How well do first-principles methods describe Rb2PO3F (Pnma)?

Volume
- calculated, r2SCAN: 18.13 Å³/atom
- calculated, HSE06+D3: 17.6 Å³/atom
- experiment: 17.91 Å³/atom (130 K, diffraction)
- experiment: 18.15 Å³/atom (290 K, diffraction)